AlCaAsO in P6$_3$mc was studied in SevenNet-0 (machine-learned potential), where its bulk modulus equals 55 GPa.

Au$_2$LaB$_2$C in I4/mmm was studied in PBEsol, where its bulk modulus equals 164 GPa.

Within PET-OMat-S (machine-learned potential), PdV in P4/mmm is found to have a bulk modulus of 183 GPa.

Pb3InO in Pm-3m was studied in r²SCAN, where its bulk modulus equals 57 GPa.

In$_2$KCsO$_2$ in Cm was studied in HSE06, where its bulk modulus equals 20 GPa.

Within PBEsol, TaBaO$_3$ in Pm-3m is found to have a bulk modulus of 197 GPa.

Mo$_6$NbW in Amm2 was studied in PBEsol, where its bulk modulus equals 273 GPa.

ZnCuPt$_2$ in Pmmm was studied in PBEsol, where its bulk modulus equals 214 GPa.

Within PBEsol, SnCaLi$_2$Te$_2$Se$_2$ in Fmm2 is found to have a bulk modulus of 27 GPa.

Within MACE-MPA-0 (machine-learned potential), Cu$_6$AgPt in P4/mmm is found to have a bulk modulus of 134 GPa.

CuAu in Pmmn was studied in PBEsol, where its bulk modulus equals 164 GPa. When CuAu (alloy, Fm-3m) is measured, the bulk modulus is 163 GPa ((C11+2C12)/3 from measured elastic constants).

Pb$_4$Te$_2$BrCl$_3$ in Cm was studied in rVV10, where its bulk modulus equals 25 GPa.

Within PBEsol, LiRbTeO$_4$ in I-4 is found to have a bulk modulus of 24 GPa.

LaAlTa2O8 in P2/m was studied in PBEsol, where its bulk modulus equals 178 GPa.

PdCaO$_3$ in P6$_3$22 was studied in PBEsol, where its bulk modulus equals 106 GPa.

Al$_3$GaP$_2$Sb$_2$ in P-4m2 was studied in PBEsol, where its bulk modulus equals 68 GPa.

Within MACE-MPA-0 (machine-learned potential), CuAg$_2$PSe$_4$ in I-4 is found to have a bulk modulus of 48 GPa.

Within PET-OMAD-S (machine-learned potential), GaNaGeSe$_2$S$_2$ in C2 is found to have a bulk modulus of 23 GPa.

Within LC-ωPBE, InLiGeF$_6$ in P312 is found to have a bulk modulus of 27 GPa.

Within MACE-MPA-0 (machine-learned potential), SrSn2Te3 in P-3m1 is found to have a bulk modulus of 36 GPa.

AgCd2AlS4 in I-42m was studied in PET-OMat-S+D3(BJ) (machine-learned potential), where its bulk modulus equals 64 GPa.

Within PET-OMat-S+D3(BJ) (machine-learned potential), LaMgNS in P4/mmm is found to have a bulk modulus of 97 GPa.

Within PBEsol, AuSn in R-3m is found to have a bulk modulus of 71 GPa.

GaKC$_2$O$_6$ in R-3 was studied in SevenNet-0 (machine-learned potential), where its bulk modulus equals 50 GPa.

VHfS$_4$ in P2/m was studied in rVV10, where its bulk modulus equals 42 GPa.

Within PET-OMAD-S (machine-learned potential), Al$_3$Pd$_2$Y in P6/mmm is found to have a bulk modulus of 111 GPa.

Within PET-MAD-S 1.6 (machine-learned potential), In$_5$PAs$_2$Sb$_2$ in R3m is found to have a bulk modulus of 51 GPa.

Within PBEsol, Al$_3$ScMg$_2$O$_8$ in Cm is found to have a bulk modulus of 191 GPa.

CdIn2Se2Te2 in C2 was studied in PET-MAD-S 1.6 (machine-learned potential), where its bulk modulus equals 27 GPa.

RuZnGa2 in P4/mmm was studied in PET-OMAD-S (machine-learned potential) (remark: doubtful: it relaxed to a cell whose proportions differ from the given one's by over 8%), where its bulk modulus equals 150 GPa.

Within PET-OMAD-S (machine-learned potential), Mo$_2$TaTi in Fm-3m is found to have a bulk modulus of 186 GPa.

Within vdW-DF2, Mg$_4$RbSb$_3$ in P4/mmm is found to have a bulk modulus of 21 GPa.